DFT results

r2SCAN+rVV10 predicts that CuMgNi3O5 [C2/m] has a largest atomic moment of 1.57 μB and a magnetisation of 0.00 T.
r²SCAN predicts that cubic CoGe (remark: the magnetic order is undecided) has a largest atomic moment of 0.50 μB, a magnetisation of 0.00 T, a size of the spin polarisation at Fermi level of 0.0 % and a lead of parallel spins over the best other order of -3 meV per magnetic atom.
r2SCAN+U predicts that orthorhombic PdFeAgF6 [Pmma] has a largest atomic moment of 4.02 μB, a magnetisation of 0.00 T and a lead of parallel spins over the best other order of -161 meV per magnetic atom.
r²SCAN gives ZrFe2Si2 [I4/mmm] a largest atomic moment of 2.56 μB, a magnetisation of 0.00 T, a size of the spin polarisation at Fermi level of 0.0 % and a lead of parallel spins over the best other order of -14 meV per magnetic atom.
r2SCAN+U predicts that triclinic TcNiLaBaO6 [P1] has a largest atomic moment of 1.69 μB, a magnetisation of 0.00 T and a lead of parallel spins over the best other order of -5 meV per magnetic atom.
HSE predicts that rhombohedral FeCoCsO4 [R3] has a largest atomic moment of 3.59 μB and a magnetisation of 0.00 T.
r²SCAN predicts that monoclinic MoKF4 [C2/m] has a largest atomic moment of 1.66 μB, a magnetisation of 0.00 T and a lead of parallel spins over the best other order of -30 meV per magnetic atom.
r²SCAN predicts that monoclinic Ni2O4H3 [C2/m] has a largest atomic moment of 1.65 μB, a magnetisation of 0.00 T and a lead of parallel spins over the best other order of -2 meV per magnetic atom.
r2SCAN+U gives tetragonal spinel Cr2FeO4 a largest atomic moment of 3.32 μB, a magnetisation of 0.31 T and a lead of parallel spins over the best other order of -37.8 meV per magnetic atom. Experiment gives Cr2FeO4 (spinel, Fd-3m) a saturation moment per atom of 0.11 μB.
r²SCAN gives tetragonal V2As [I4/mmm] a largest atomic moment of 1.61 μB, a magnetisation of 0.00 T, a size of the spin polarisation at Fermi level of 0.0 % and a lead of parallel spins over the best other order of -36.7 meV per magnetic atom.
r2SCAN+U+rVV10 gives tetragonal MnLi2Cl5 [I4/m] a largest atomic moment of 3.90 μB, a magnetisation of 0.00 T and a lead of parallel spins over the best other order of -19.4 meV per magnetic atom.
r²SCAN predicts that tetragonal In2ZrSc [P4/mmm] (remark: the magnetic order is undecided) has a largest atomic moment of 0.43 μB, a magnetisation of 0.07 T, a size of the spin polarisation at Fermi level of 21 % and a lead of parallel spins over the best other order of 0.0 meV per magnetic atom.
r²SCAN predicts that MnO [C2/m] has a largest atomic moment of 3.98 μB, a magnetisation of 0.00 T and a lead of parallel spins over the best other order of -149 meV per magnetic atom. In the lab, MnO (Fm-3m) shows an ordered moment of 4.8 μB (for Mn).
r2SCAN+U gives orthorhombic Co2Li3O6 [Fdd2] (remark: the magnetic order is undecided) a largest atomic moment of 1.54 μB, a magnetisation of 0.12 T and a lead of parallel spins over the best other order of -5 meV per magnetic atom.
r²SCAN predicts that rhombohedral Co2V3O8H3 [R3] has a largest atomic moment of 2.37 μB, a magnetisation of 0.00 T and a lead of parallel spins over the best other order of -94 meV per magnetic atom.
r2SCAN+rVV10 gives triclinic CuRb3Cl5 [P-1] (remark: the magnetic order is undecided) a largest atomic moment of 0.57 μB, a magnetisation of 0.05 T and a lead of parallel spins over the best other order of 0.0 meV per magnetic atom.
GGA-PBE gives gupeiite (Fe3Si) a largest atomic moment of 2.53 μB, a magnetisation of 1.33 T, a size of the spin polarisation at Fermi level of 20 % and a lead of parallel spins over the best other order of 51 meV per magnetic atom. Experimentally, it has an ordered moment of 1.2 μB (for Fe) and a saturation magnetisation of 1.24 T.
r²SCAN gives Eu2(CN2)Cl2 [C2/m] a largest atomic moment of 6.78 μB, a magnetisation of 1.14 T and a lead of parallel spins over the best other order of 1 meV per magnetic atom.
r2SCAN+U gives triclinic Ni4Sm4O11 [P-1] (remark: 4f moments left out) a largest atomic moment of 1.50 μB, a magnetisation of 0.21 T and a lead of parallel spins over the best other order of 21 meV per magnetic atom.
r2SCAN+rVV10 predicts that Na3Mo2Br9 [Cm] has a largest atomic moment of 1.85 μB and a magnetisation of 0.00 T.
r²SCAN gives monoclinic OsFe3LiO8 [Cm] a largest atomic moment of 3.81 μB, a magnetisation of 0.00 T and a lead of parallel spins over the best other order of -58 meV per magnetic atom.
r²SCAN gives tetragonal IrCs2Cl6 [I4/mmm] a largest atomic moment of 0.57 μB, a magnetisation of 0.00 T and a lead of parallel spins over the best other order of 0.0 meV per magnetic atom.
r²SCAN predicts that rhombohedral W3GdC4 [R3m] (remark: the magnetic order is undecided) has a largest atomic moment of 6.91 μB, a magnetisation of 0.91 T, a size of the spin polarisation at Fermi level of 9 % and a lead of parallel spins over the best other order of 0.0 meV per magnetic atom.
r2SCAN+U gives VTcCl6 [P312] a largest atomic moment of 2.35 μB and a magnetisation of 0.00 T.
r²SCAN gives KCrBr3 [P21/c] a largest atomic moment of 3.53 μB, a magnetisation of 0.00 T and a lead of parallel spins over the best other order of -4 meV per magnetic atom.
r²SCAN predicts that tetragonal Mn2NdGe2 [I4/mmm] (remark: 4f moments left out) has a largest atomic moment of 3.64 μB, a magnetisation of 0.00 T and a size of the spin polarisation at Fermi level of 0.0 %. When it is measured, the ordered moment is 2.7 μB (for Mn, 2 K, neutron diffraction) and the saturation moment per atom is 1.2 μB (ThCr2Si2 type, powder, 4.2 K, at 20 kOe, Faraday method).
r2SCAN+U gives trirutile Fe2TeO6 a largest atomic moment of 4.02 μB, a magnetisation of 0.00 T and a lead of parallel spins over the best other order of -85 meV per magnetic atom. In experiments on Fe2TeO6 (P42/mnm), the ordered moment is 4.19 μB (for Fe, 4.2 K).
GGA-PBE gives tetragonal AgSc2Li [P4/nmm] a largest atomic moment of 0.19 μB, a magnetisation of 0.06 T, a size of the spin polarisation at Fermi level of 4 % and a lead of parallel spins over the best other order of 1 meV per magnetic atom.
GGA-PBE predicts that monoclinic Mn6Rb2Se7 [C2/m] has a largest atomic moment of 3.72 μB, a magnetisation of 0.00 T and a lead of parallel spins over the best other order of -514 meV per magnetic atom.
r²SCAN predicts that trigonal Mn2NaAsS [P3m1] has a largest atomic moment of 4.01 μB, a magnetisation of 0.00 T and a lead of parallel spins over the best other order of -319 meV per magnetic atom.
r²SCAN predicts that triclinic TcZnCu2O6 [P-1] has a largest atomic moment of 0.64 μB, a magnetisation of 0.10 T and a size of the spin polarisation at Fermi level of 100 %.
r²SCAN predicts that La2NiO3F2 [Cccm] has a largest atomic moment of 1.60 μB, a magnetisation of 0.00 T and a lead of parallel spins over the best other order of -127 meV per magnetic atom.